Calculated properties

ordered AlP0.8Sb0.2 in #160; DFT (PBEsol); volume: 22.0 Å³/atom
AlTiZr2 in #139; r2SCAN+SOC; volume: 19.7 Å³/atom
Mn2FeCo3Si6 in C2/m; DFT (PBEsol); volume: 10.4 Å³/atom
Ge2IrRu in #26; vdW-DF2; volume: 17.0 Å³/atom
GaInO8Sb2 in #2; DFT (r2SCAN); volume: 11.5 Å³/atom
AsNb in #109, -1.2% isotropic strain within the (100) plane; HISS+SOC; volume: 16.8 Å³/atom [expt.: unstrained AsNb (I41md): volume = 17.39 Å³/atom (diffraction)]
AlKO2 in #92; r2SCAN+D3(BJ)-ATM; volume: 14.5 Å³/atom [expt.: AlKO2 (Pbca): volume = 14.35 Å³/atom (diffraction)]
B3 AlSb; DFT (PBEsol); volume: 29.3 Å³/atom [expt.: volume = 28.86 Å³/atom (diffraction)]
PbSiSn2 in #156, at 1.5 gigapascals; PET-MAD-S 1.6 (machine-learned potential); volume: 31.8 Å³/atom
ferroelectric LiNbO3 in #161; DFT (r2SCAN); volume: 10.6 Å³/atom [expt.: volume = 10.61 Å³/atom (293 K, diffraction)]
Al2Cu2S3Se in #5; hybrid DFT (HSE06); volume: 19.4 Å³/atom
BeO in #223; DFT (PBEsol); volume: 8.4 Å³/atom [expt.: BeO (P63mc): volume = 6.90 Å³/atom (diffraction)]
AuGaZr in #216; DFT (r2SCAN); volume: 20.5 Å³/atom
TaW3 in #40; DFT (PBEsol); volume: 16.4 Å³/atom
Li5Mn in #65; DFT (PBEsol) (remark: not the ground state); volume: 17.8 Å³/atom
O2PdRu in #166; HISS+SOC; volume: 11.7 Å³/atom